- InGaS3 (space group P63/mmc): r²SCAN calculated minimum direct band gap 0.339 eV; vs experimental value: InGaS3 (P61): band gap 2.73 eV (imaging spectroscopic ellipsometry)
- NbW2Mo4 (space group C2/m), at 4 GPa: GGA-PBEsol density of states N(E) averaged over approximately EF ± 0.2 eV 0.488 states/eV per atom
- HfZr4N5 (space group I4/mmm), +1.2% biaxial strain in the (001) plane: PET-MAD-S 1.6 (machine-learned potential) mean atomic volume 12.3 Å³ per atom
- MnRh2WO8 (space group P2/m): OFR2 magnetization M 0.26 μ_B/atom
- Co2PtGa3 (space group P4/mmm), on the lattice of Ru2PtGa3: r²SCAN density of states N(E) averaged over approximately EF ± 0.2 eV 0.398 states/eV per atom, spin polarisation in the vicinity of the Fermi level -2.38 %, largest local magnetic moment (spin contribution) 1.043 μ_B
- MgIrLi2 (space group I4/mmm): HSE mean atomic volume 14.5 Å³ per atom
- CaCuO2 (space group P21/m): OFR2 calculated bandgap 0.00 eV; vs experimental value: CaCuO2 (P4/mmm): band gap 1.5 eV
- V4O9 (space group Pnma): r²SCAN maximum distance from O to its first-shell neighbors 2.014 Å